Simulation summary

* ordered PtS0.5Se1.5 (space group Pm, monoclinic), 2D sheet, 1-layer: rVV10 (remark: doubtful) electron affinity χ 4.79 eV
* MgZnS2 (space group Pnma), (010) surface, 5.5 Å film: DFT (r2SCAN) electron affinity χ 3.26 eV
* (100)-oriented In4AlAsSb4 surface (space group Imm2, orthorhombic), t_film = 9.0 Å: vdW-DF2 electron affinity χ 4.37 eV
* SnSSe (space group C2/c, monoclinic), 2D sheet, number of layers: 2: HSE06+D3 electron affinity χ 5.00 eV
* strontium orthostannate (Sr2SnO4) (space group Cmce, orthorhombic), (110) face, t_film = 10.4 Å: WC electron affinity χ 2.88 eV
* (100)-oriented KNaSmNbO5 surface (space group P4/nmm, tetragonal), t_film = 5.6 Å: hybrid DFT (HSE06) electron affinity χ 1.83 eV
* Bi2Se2Te, P substituting for Se (6-fold site) in a sheet, 1 in 14: hybrid DFT (HSE06) (remark: doubtful) electron affinity χ 5.47 eV
* cadmium telluride (CdTe) (space group Pnma, orthorhombic), (010) face, t_film = 9.5 Å: sX-LDA electron affinity χ 3.75 eV; vs expt.: CdTe (F-43m): electron affinity 4.28 eV